HSE06 run on Sc2OS2 (C2/m, monoclinic) finished: theoretical smallest direct gap = 2.98 eV
HSE06 run on HgCr2Se3S (Imm2) finished: theoretical smallest direct gap = 0.74 eV
r2SCANh run on Zr3GeO8 (I-42m, tetragonal) finished: theoretical smallest direct gap = 5.72 eV, ρ = 6.02 g/cm³, energy above the lowest-energy combination of other phases = 3 meV/atom
HSE06 run on RbBa2I5 (P21/c, monoclinic) finished: theoretical smallest direct gap = 4.73 eV
HSE06 run on LiCuTe (F-43m, cubic) finished: theoretical smallest direct gap = 2.09 eV
HSE06 run on SiC4H8Br4 (P-421c, tetragonal) finished: theoretical smallest direct gap = 5.54 eV
HSE06 run on PbFCl-type BaBrF finished: theoretical smallest direct gap = 6.06 eV [experiment: band gap 8.3 eV (excitation spectrum threshold)]
HSE06 run on Ca2RuH6 (Fm-3m, cubic) finished: theoretical smallest direct gap = 3.91 eV
HSE06 run on TiV3O9 (Cc, monoclinic) finished: theoretical smallest direct gap = 1.83 eV, ρ = 2.83 g/cm³, energy above the lowest-energy combination of other phases = 39 meV/atom
HSE06 run on Ba2V2O7 (P-1, triclinic) finished: theoretical smallest direct gap = 5.17 eV [experiment: band gap 3.09 eV (powder, UV-visible absorption edge)]
HSE06 run on Ag2Ga2SeS3 (C2) finished: theoretical smallest direct gap = 2.01 eV, ρ = 4.88 g/cm³, energy above the lowest-energy combination of other phases = 4 meV/atom
HSE06 run on Sr2Ca2P2O (I4/mmm) finished: theoretical smallest direct gap = 1.88 eV
r2SCAN+U run on Li2CrO4 (R-3) finished: theoretical smallest direct gap = 3.26 eV
HSE06 run on calcite-type FeBO3 (R-3c) finished: theoretical smallest direct gap = 3.69 eV
HSE06 run on SrCaMgSi2O7 (P21, monoclinic) finished: theoretical smallest direct gap = 6.67 eV, theoretical band gap with SOC = 6.31 eV
HSE06 run on Bi2CdO5 (Pbca, orthorhombic) finished: theoretical smallest direct gap = 1.47 eV